Calculated properties

With DFT-PBEsol, we obtain for C5 Sn3 in R3m a formation energy of 1.33 eV/atom.
Calculations on Ru3 Si2 in P-3m1 with DFT-HSE06 (remark: doubtful: it includes the strain energy of another functional's geometry) yield a formation energy of -0.41 eV/atom.
Calculations on Cd1 O1 in Pm-3n with PET-OMAD-S (machine-learned potential) (remark: without LO-TO splitting) yield a highest zone-center phonon of 539 cm-1. As measured, Cd1 O1 (rocksalt, Fm-3m) has a highest zone-centre phonon of 262 cm⁻¹ (infrared measurements).
Calculations on Ag1 Ga1 Te2 in I-42d with PET-OMAD-S (machine-learned potential) yield a volume of 30.0 Å³/atom. When it is measured, the volume is 29.51 Å³/atom (diffraction).
Calculations on ordered CdS₀.₂Se₀.₈ in R3m with DFT-r2SCAN yield a lowest optical phonon at the zone centre (negative if imaginary) of 24.45 cm⁻¹, a mean lattice thermal conductivity at 300 K of 6.912 W/(m K), a lattice thermal conductivity across the c axis at 300 K of 6.963 W/(m K) and a mean lattice thermal conductivity at 300 K with a single isotope of each element of 7.075 W/(m K).
Calculations on H2 I4 Na1 Rb1 in I222 with DFT-PBEsol yield a formation energy of -0.85 eV/atom.
With SevenNet-l3i5 (machine-learned potential), we obtain for Hg5SSeTe3 in R3m (-2% uniaxial strain along [0001]) a lowest optical phonon at the zone centre (negative if imaginary) of 12.04 cm⁻¹.
With MACE-MPA-0 (machine-learned potential), we obtain for Al5 Co1 La1 in P4/mmm (at 1.5 GPa) (remark: without LO-TO splitting) a highest zone-center phonon of 373 cm-1.
Calculations on ZrTe in P4/nmm (-2.4% biaxial strain in the (001) plane) with vdW-DF3-opt1 yield a lowest optical phonon at the zone centre (negative if imaginary) of 76.58 cm⁻¹.
With LAK, we obtain for Al1 Hf1 Li1 Pt1 in F-43m an electron effective mass of 1.44 m_e.
Calculations on NaBrCl2 in P63/mmc with DFT-r2SCAN yield an electron effective mass of 0.66 m_e.
Calculations on LiThNSe in R-3m with DFT-r2SCAN yield a static dielectric constant of 16.2.